Calculations on Fe2InO4 (R-3m, #166) (biaxially strained by -3% in the (0001) plane) with DFT-PBEsol yield a lattice constant a of 3.267 Å, a lattice constant c of 26.12 Å, a density of 5.995 g/cm³, a mean distance to the nearest neighbour of 1.967 Å, a shortest distance from Fe to its first shell of neighbours of 1.900 Å and a longest distance from Fe to its first shell of neighbours of 2.289 Å. Measurements on unstrained Fe2InO4 ((1,1)-type, R-3m) find a = 3.33 Å.
Calculations on Mn2CoBGe (I4/mcm) with DFT-PBE yield a lattice constant a of 5.312 Å and a lattice constant c of 7.946 Å.
Calculations on Ni2Cu3 (C2/m) (-4.5% biaxial strain in the (001) plane) with DFT-r2SCAN yield a lattice constant a of 7.497 Å, a lattice constant b of 3.383 Å, a lattice constant c of 5.519 Å, a density of 9.670 g/cm³, a mean distance to the nearest neighbour of 2.386 Å and a shortest distance from Cu to its first shell of neighbours of 2.393 Å.
With DFT-PBE, we obtain for cubic BaTiO3 (biaxially strained by -3% in the (111) plane) a lattice constant a of 3.976 Å, a density of 6.172 g/cm³, a mean distance to the nearest neighbour of 2.143 Å, a shortest distance from Ba to its first shell of neighbours of 2.766 Å, a longest distance from Ba to its first shell of neighbours of 2.855 Å and a strain normal to the (111) plane of 1.640 %. As measured, unstrained BaTiO3 (cubic perovskite, Pm-3m) has a = 3.996 Å. As measured, unstrained BaTiO3 (cubic, Pm-3m) has a density of 6.02 g/cm³.
Calculations on SnGe (Imm2) with DFT-r2SCAN yield a lattice constant a of 4.324 Å, a lattice constant b of 4.338 Å, a lattice constant c of 30.78 Å, a density of 5.503 g/cm³, a mean distance to the nearest neighbour of 2.622 Å and a shortest distance from Sn to another atom of 2.651 Å.
With DFT-PBEsol, we obtain for Pt3NiGe2Si2 (Pm) (-1.2% uniaxial strain along [001]) a lattice constant a of 5.542 Å, a lattice constant b of 7.218 Å, a lattice constant c of 5.919 Å, a density of 11.86 g/cm³, a mean distance to the nearest neighbour of 2.399 Å and a shortest distance from Si to its first shell of neighbours of 2.345 Å.
Calculations on HfNb3N4 (Imm2, #44) (biaxially strained by +3% in the (100) plane) with DFT-r2SCAN yield a lattice constant a of 2.953 Å, a lattice constant b of 11.43 Å, a lattice constant c of 5.368 Å, a density of 9.410 g/cm³, a mean distance to the nearest neighbour of 2.232 Å and a shortest distance from Hf to its first shell of neighbours of 2.264 Å.
With DFT-PBEsol, we obtain for PdNi7 (P2/m, #10) a lattice constant a of 4.306 Å, a lattice constant b of 2.517 Å, a lattice constant c of 8.246 Å, a density of 9.774 g/cm³, a mean distance to the nearest neighbour of 2.445 Å and a β of the conventional cell of 100.5 °.
With DFT-PBEsol, we obtain for MgCdSn2O6 (Pmn2_1, #31) (biaxially strained by -0.75% in the (001) plane) a lattice constant a of 7.771 Å, a lattice constant b of 5.484 Å, a lattice constant c of 5.409 Å, a density of 6.774 g/cm³, a mean distance to the nearest neighbour of 2.078 Å and a shortest distance from O to its first shell of neighbours of 2.047 Å.
With DFT-PBE, we obtain for Si5Ge4Sn (R3m) (+1.6% biaxial strain in the (0001) plane) a lattice constant a of 4.083 Å, a lattice constant c of 49.19 Å, a density of 3.856 g/cm³, a mean distance to the nearest neighbour of 2.439 Å, a shortest distance from Si to its first shell of neighbours of 2.369 Å and a longest distance from Si to its first shell of neighbours of 2.477 Å.
Calculations on SnSSe (R3m) (+1.6% uniaxial strain along [1-100]) with DFT-PBEsol yield a lattice constant a of 7.582 Å, a lattice constant c of 18.27 Å, a density of 5.086 g/cm³, a mean distance to the nearest neighbour of 2.621 Å, a shortest distance from Sn to its first shell of neighbours of 2.572 Å and a longest distance from Sn to its first shell of neighbours of 2.716 Å.
With DFT-PBE, we obtain for Hf3TiVN5 (Imm2, #44) (+2% uniaxial deformation along [010]) (remark: doubtful) a lattice constant a of 3.122 Å, a lattice constant b of 4.512 Å, a lattice constant c of 15.54 Å, a density of 10.69 g/cm³, a mean distance to the nearest neighbour of 2.185 Å and a shortest distance from Hf to its first shell of neighbours of 2.175 Å.
Calculations on WReO6 (P4/mmm, #123) with DFT-PBE yield a lattice constant a of 3.814 Å, a lattice constant c of 7.631 Å, a density of 6.973 g/cm³, a mean distance to the nearest neighbour of 1.899 Å, a shortest distance from O to its first shell of neighbours of 1.887 Å and a longest distance from O to its first shell of neighbours of 1.928 Å.
With DFT-PBE, we obtain for Pt2CuAl6 (I4/mmm, #139) a lattice constant a of 4.160 Å, a lattice constant c of 17.77 Å, a density of 6.649 g/cm³, a mean distance to the nearest neighbour of 2.543 Å, a shortest distance from Cu to its first shell of neighbours of 2.522 Å and a longest distance from Cu to its first shell of neighbours of 2.522 Å.
Calculations on Ag5CuGaSn (Pmm2, #25) (+0.75% uniaxial deformation along [100]) with DFT-PBE yield a lattice constant a of 4.713 Å, a lattice constant b of 5.936 Å, a lattice constant c of 5.078 Å, a density of 9.251 g/cm³, a mean distance to the nearest neighbour of 2.846 Å and a shortest distance from Ga to its first shell of neighbours of 2.828 Å.
Calculations on CuGaO2 (P3m1) (-1% biaxial strain in the (0001) plane) with PBE+D3(BJ) yield a lattice constant a of 3.180 Å, a lattice constant c of 16.16 Å, a density of 5.820 g/cm³, a mean distance to the nearest neighbour of 1.913 Å, a shortest distance from Cu to its first shell of neighbours of 1.843 Å and a longest distance from Cu to its first shell of neighbours of 2.074 Å. Experimentally, unstrained CuGaO2 (R-3m) has a density of 6.034 g/cm³ (X-ray).
Calculations on BaNi2AsSb (I4mm, #107) with DFT-PBEsol yield a lattice constant a of 4.267 Å, a lattice constant c of 11.49 Å, a density of 7.164 g/cm³, a mean distance to the nearest neighbour of 2.593 Å, a shortest distance from Ni to its first shell of neighbours of 2.346 Å and a longest distance from Ni to its first shell of neighbours of 2.500 Å.
Calculations on ordered Hf0.25Zr0.75O2 (Pmm2, #25) (+2% uniaxial deformation along [010]) with DFT-PBEsol yield a lattice constant a of 3.538 Å, a lattice constant b of 7.297 Å, a lattice constant c of 5.157 Å, a density of 7.235 g/cm³, a mean distance to the nearest neighbour of 2.070 Å and a shortest distance from Hf to its first shell of neighbours of 2.053 Å.
Calculations on MoO3 (Cmcm, #63) (pressure: 1 GPa) with rev-vdW-DF2 yield a lattice constant a of 3.763 Å, a lattice constant b of 14.02 Å, a lattice constant c of 3.748 Å, a density of 4.836 g/cm³, a mean distance to the nearest neighbour of 1.801 Å and a shortest distance from O to its first shell of neighbours of 1.679 Å. As measured, MoO3 (molybdite, Pnma) at ambient pressure has a density of 4.71 g/cm³ (299 K, X-ray density).
With DFT-PBE, we obtain for chalcopyrite CuGaTe2 (biaxially strained by +1.6% in the (001) plane) a lattice constant a of 6.193 Å, a lattice constant c of 11.96 Å, a density of 5.625 g/cm³, a mean distance to the nearest neighbour of 2.630 Å, a shortest distance from Ga to its first shell of neighbours of 2.696 Å and a longest distance from Ga to its first shell of neighbours of 2.696 Å. When unstrained CuGaTe2 (chalcopyrite, I-42d) is measured, a = 6.013, c = 11.92 Å and the density is 5.99 g/cm³.
Calculations on Cu3Sn (Pmmn, #59) (biaxially strained by +0.8% in the (001) plane) with DFT-PBE yield a lattice constant a of 4.381 Å, a lattice constant b of 5.542 Å, a lattice constant c of 4.844 Å, a density of 8.737 g/cm³, a mean distance to the nearest neighbour of 2.652 Å and a shortest distance from Cu to its first shell of neighbours of 2.619 Å. When Cu3Sn (Pmmn) is measured, a = 4.32, b = 5.49, c = 4.74 Å (diffraction, on the paper's own axes). When unstrained Cu3Sn (orthorhombic Cu3Ti type, Pmmn) is measured, the density is 8.9 g/cm³.
With DFT-PBE, we obtain for L12 Fe3Pd (FM state) a lattice constant a of 3.729 Å, a density of 8.771 g/cm³ and a mean distance to the nearest neighbour of 2.637 Å. In the lab, Fe3Pd (Pm-3m) shows a = 3.818 Å (diffraction).
Calculations on SrCaNCl (R3m, #160) (biaxially strained by +1.2% in the (0001) plane) with DFT-PBE yield a lattice constant a of 3.829 Å, a lattice constant c of 20.53 Å, a density of 3.386 g/cm³, a mean distance to the nearest neighbour of 2.661 Å, a shortest distance from N to its first shell of neighbours of 2.514 Å and a longest distance from N to its first shell of neighbours of 2.599 Å.
Calculations on PdPb4 (Ccce, #68) (+0.5% uniaxial deformation along [010]) with DFT-PBEsol yield a lattice constant a of 6.711 Å, a lattice constant b of 12.26 Å, a lattice constant c of 6.544 Å, a density of 11.54 g/cm³, a mean distance to the nearest neighbour of 2.862 Å and a shortest distance from Pd to its first shell of neighbours of 2.862 Å.